First-principles data

magnesium manganese mercury sulfide (Mg3Mn2HgS6) (P3m1)
functional: DFT (PBEsol)
remark: not the ground state
min. optical phonon freq. at Γ (imag. as negative): 24.33 cm^-1

Y4CNO2 (I4/mmm), on the lattice of Sc4CNO2
functional: r2SCAN meta-GGA
mean nearest-neighbour distance: 2.236 Å
average distance from the Y site to its 6 nearest neighbors: 2.255 Å

Zn5CdTe5Se (Cm)
functional: HSE06 hybrid DFT
mean separation ⟨d⟩ between cadmium and its 4 closest neighbors: 2.753 Å
mean separation ⟨d⟩ between zinc and its 4 closest neighbors: 2.646 Å

Na2H4O2BrI (Pmm2)
functional: r2SCAN meta-GGA
CBM effective mass: 0.37 m_e

VCo3Al2 intermetallic (P4/mmm)
functional: PBEsol+SOC
net magnetization: 0.35 Bohr magnetons per atom

Zr2Cu3Ga intermetallic (R-3m)
functional: PET-OMat-S (machine-learned potential)
elastic stiffness c44: 44.59 GPa
Poisson's ratio (Hill): 0.306
longitudinal wave speed cL in a polycrystal: 4.853 km s⁻¹
speed of sound (shear waves, polycrystal): 2.567 km s⁻¹
Debye temperature from elastic constants: 341.4 K

sodium silver lithium antimonide (NaAgLiSb) (P6_3mc), biaxial ε∥ = +0.5%, (0001) plane
functional: DFT (PBEsol)
min. optical phonon freq. at Γ (imag. as negative): 40.13 cm^-1

La2Se2HF (P-6m2)
functional: DFT (PBEsol)
average volume per atom: 19.7 Å3/atom

magnesium gallium sulfide (MgGa2S4) (P-42m)
functional: DFT (PBEsol)
average volume per atom: 21.5 Å3/atom
experiment: MgGa2S4 (C2/c): volume 20.81 Å³/atom (diffraction)

Mg4La (I4/m)
functional: DFT-LDA
density of states within about 0.2 eV of the Fermi energy: 0.485 states/eV per atom

Sr2CuZn (Amm2)
functional: r2SCAN meta-GGA
average volume per atom: 29.9 Å3/atom

SrPt2Al9 intermetallic (P6/mmm)
functional: DFT (PBEsol)
min. optical phonon freq. at Γ (imag. as negative): -96.99 cm^-1

lutetium lanthanum carbide (LuLaC2) (R-3m)
functional: SevenNet-l3i5 (machine-learned potential)
formation energy per atom: 0.10 eV/atom

Sc2InN3 (Immm), at 15 GPa
functional: HSE06 hybrid DFT
calculated lowest direct band-gap energy E_dir: 2.904 eV

LaCuZn2Al (Imm2)
functional: HSE12s
calculated energy band gap: 0.00 eV

Ca3Al2As4 (C2/c), +2.4% biaxial strain in the (010) plane, other dimensions held
functional: PET-MAD-S 1.6 (machine-learned potential)
min. optical phonon freq. at Γ (imag. as negative): 57.11 cm^-1